DFT results

Calculations on alpha-Sn (space group Fd-3m) with GFN1-xTB (tight binding) yield a shear modulus (Hill average) of 17.63 GPa, a Young's modulus (Hill average) of 48.09 GPa, an elastic constant C11 of 74.49 GPa, an elastic constant C12 of 50.92 GPa, an elastic constant C44 of 23.10 GPa and a Poisson's ratio (Hill average) of 0.364. Measurements on Sn (Fd-3m) find a C11 of 69 GPa (inelastic neutron scattering), a C12 of 29 GPa (diamond) and a C44 of 36.2 GPa (inelastic neutron scattering). Measurements on Sn (I41/amd) find a Young's modulus of 55 GPa (polycrystal, rolled) and a Poisson's ratio of 0.33 (293 K, annealed). Measurements on Sn (β, I41/amd) find a shear modulus of 18.4 GPa (293 K).
Calculations on SiGe9 (space group Imm2) with PET-OMat-S (machine-learned potential) yield a shear modulus (Hill average) of 44.54 GPa and a Young's modulus (Hill average) of 106.3 GPa.
Calculations on Pb3Ge5 (space group Pmm2) with PET-OMat-S (machine-learned potential) yield a shear modulus (Hill average) of 11.51 GPa, a Young's modulus (Hill average) of 31.41 GPa, a Poisson's ratio (Hill average) of 0.364, a longitudinal speed of sound in a polycrystal of 2.847 km/s, a transverse speed of sound in a polycrystal of 1.316 km/s and an elastic Debye temperature of 140.9 K.
Calculations on cubic perovskite RbCdCl3 with DFT-PBE yield a shear modulus (Hill average) of 13.27 GPa, a Young's modulus (Hill average) of 34.80 GPa, an elastic constant C11 of 54.56 GPa, an elastic constant C12 of 18.81 GPa and an elastic constant C44 of 10.85 GPa.
With EAM (force field), we obtain for TiCuW2 (space group R3m) a shear modulus (Hill average) of 45.49 GPa, a Young's modulus (Hill average) of 121.3 GPa, an elastic constant C11 of 210.8 GPa, an elastic constant C12 of 94.43 GPa, an elastic constant C13 of 69.51 GPa and an elastic constant C33 of 207.5 GPa.
With DFT-PBE, we obtain for BaSrHgAs2 (space group P3m1) a shear modulus (Hill average) of 16.05 GPa, a Young's modulus (Hill average) of 41.62 GPa, an elastic constant C11 of 66.88 GPa, an elastic constant C12 of 33.93 GPa, an elastic constant C13 of 23.46 GPa and an elastic constant C33 of 34.95 GPa.
Calculations on ScInAl2N4 (space group P4/mmm) with PET-OMat-S (machine-learned potential) yield a shear modulus (Hill average) of 136.9 GPa, a Young's modulus (Hill average) of 335.5 GPa, an elastic constant C11 of 418.2 GPa, an elastic constant C12 of 50.53 GPa, an elastic constant C13 of 143.9 GPa and an elastic constant C33 of 323.0 GPa.
With GFN1-xTB (tight binding), we obtain for ordered Sn0.125Si0.875 (space group Pm) a shear modulus (Hill average) of 39.01 GPa and a Young's modulus (Hill average) of 100.9 GPa.